ordered CoI<sub>1.5</sub>Cl<sub>0.5</sub> (C2, monoclinic) by DFT-HSE06 → total magnetic moment per atom 0.00 μ_B/atom
Eu<sub>3</sub>S<sub>2</sub>F<sub>4</sub> (I4/mmm, tetragonal) by DFT-r2SCAN → ρ 6.43 g/cm3, E<sub>coh</sub> 5.18 eV per atom, total DOS at the Fermi energy 1.26 per eV per atom
PrKTe<sub>4</sub> (P4/nbm, tetragonal) by DFT-r2SCAN (remark: 4f moments left out) → total magnetic moment per atom 0.00 μ_B/atom
chromium antimony triselenide (CrSbSe<sub>3</sub>) (Pnma, orthorhombic) by DFT-r2SCAN → ρ 5.62 g/cm3, ΔE vs. competing phases -21 meV per atom, E<sub>coh</sub> 3.30 eV per atom
ThLaTe<sub>2</sub>Cl<sub>3</sub> (P4/nmm, tetragonal) by DFT-HSE06 → calculated direct gap E<sub>g</sub>^dir 0.92 eV
Ga<sub>4</sub>Ni<sub>4</sub>VLi (R-3m, rhombohedral) by DFT-r2SCAN → shear modulus G 64 GPa, Young's modulus E 167 GPa
PtRb<sub>2</sub>S<sub>2</sub> (Immm, orthorhombic) by DFT-r2SCAN → V/N 26.4 Å³ per atom; vs expt.: volume 26.33 Å³/atom (diffraction)
Si<sub>2</sub>O<sub>3</sub>Cl<sub>2</sub> (P321, trigonal) by r2SCAN+rVV10 → exfoliation energy 5.1 meV Å⁻²
indium monochloride (InCl) (Pnma, orthorhombic) by r2SCAN+rVV10 → total magnetic moment per atom 0.00 μ_B/atom
bismuth tellurium chloride (BiTeCl) (P3m1, trigonal) by r2SCAN+D4 → calculated bandgap 1.60 eV; vs expt.: BiTeCl (polar hexagonal layered, P63mc): band gap 0.7 eV (optical spectroscopy)
Be<sub>4</sub>NbC<sub>3</sub> (R-3m, rhombohedral) by DFT-r2SCAN → ρ 4.32 g/cm3, ΔE vs. competing phases 47 meV per atom, E<sub>coh</sub> 5.89 eV per atom, total DOS at the Fermi energy 0.16 per eV per atom
Ga<sub>5</sub>As<sub>3</sub>Te<sub>3</sub> (Pmm2, orthorhombic) by r2SCAN+rVV10 → formation energy per atom -0.40 eV per atom
PtIrThSi<sub>2</sub> (P4/nmm, tetragonal) by DFT-r2SCAN → shear modulus G 41 GPa, Young's modulus E 114 GPa
Hg<sub>3</sub>Tl<sub>2</sub>S<sub>4</sub> (C2/c, monoclinic) by HSE06+D3 → total magnetic moment per atom 0.00 μ_B/atom
ScNiO<sub>2</sub> (R-3m, rhombohedral) by r2SCAN+U → maximum local magnetic moment 0.95 Bohr magnetons, magnetisation μ<sub>0M</sub> 0.00 T, min(E<sub>non</sub>-FM) − E<sub>FM</sub> -9.4 meV per magnetic atom
La2Nb2As2O3 (I4/mmm) by DFT-r2SCAN → bulk modulus 102 GPa
Rh<sub>2</sub>Mn<sub>4</sub>Ba<sub>3</sub>As<sub>6</sub> (I4/mmm, tetragonal), transition: Néel by DFT-PBE → energy of the disordered local moment (DLM) state above the ordered state 207 meV per spin, local magnetic moment size in the magnetically disordered state relative to the ordered state 97 %, pressure change ΔP induced by magnetic disorder -0.3 GPa
orthorhombic GaLuO<sub>3</sub> by DD-RSH-CAM with spin-orbit coupling → calculated bandgap 6.84 eV
CuMn2Cl6 (C2/m) by r2SCAN+U+rVV10 → total magnetic moment per atom 1.00 μ_B/atom
V<sub>2</sub>SrF<sub>6</sub> (P-31m, trigonal) by r2SCAN+U → total magnetic moment per atom 0.00 μ_B/atom
Gd<sub>2</sub>BaO<sub>4</sub> (Cmcm, orthorhombic) by DFT-PBE → V/N 16.7 Å³ per atom
Eu<sub>3</sub>IF<sub>5</sub> (P-6m2, hexagonal) by r2SCAN+rVV10 → ρ 7.19 g/cm3, ΔE vs. competing phases 51 meV per atom, E<sub>coh</sub> 5.19 eV per atom
NiFeSb<sub>4</sub> (P2/m, monoclinic) by DFT-r2SCAN → V/N 20.8 Å³ per atom
CrNbH<sub>7</sub> (C2/c, monoclinic) by DFT-r2SCAN → ρ 3.03 g/cm3, ΔE vs. competing phases 85 meV per atom, E<sub>coh</sub> 2.93 eV per atom
Cd<sub>3</sub>Ni<sub>3</sub>Mg<sub>14</sub>Sm<sub>4</sub> (Pm, monoclinic) by DFT-r2SCAN (remark: 4f moments left out) → total magnetic moment per atom 0.00 μ_B/atom
TiSr<sub>2</sub>BaS<sub>5</sub> (I4/mcm, tetragonal) by r2SCAN+rVV10 → relative mass loss Δm/m<sub>0</sub> for the first S removal step 2.8 %
FeNaCs<sub>2</sub>F<sub>6</sub> (Fm-3m, cubic) by PBEsol+U+V (U and V by linear response) → PBEsol+U+V max. site moment 3.95 Bohr magnetons
ramsdellite TiO2 (Pnma) by DFT-r2SCAN → calculated direct gap E<sub>g</sub>^dir 3.08 eV; vs expt.: TiO2 (anatase, I41/amd): smallest direct gap 3.5 eV
SrCaPb (F-43m) by DFT-r2SCAN → V/N 40.0 Å³ per atom; vs expt.: SrCaPb (Pnma): volume 35.84 Å³/atom (diffraction)
W<sub>5</sub>Sb<sub>2</sub>S<sub>11</sub>Br<sub>2</sub> (P1, triclinic) by DFT-PBE → V/N 30.9 Å³ per atom
Al<sub>4</sub>LuGd (F-43m, cubic) by DFT-r2SCAN → ρ 6.16 g/cm3, ΔE vs. competing phases 11 meV per atom, E<sub>coh</sub> 4.33 eV per atom, total DOS at the Fermi energy 0.39 per eV per atom
RhFeSr<sub>2</sub>O<sub>6</sub> (I4/mmm, tetragonal) by DFT-r2SCAN → formation energy per atom -2.05 eV per atom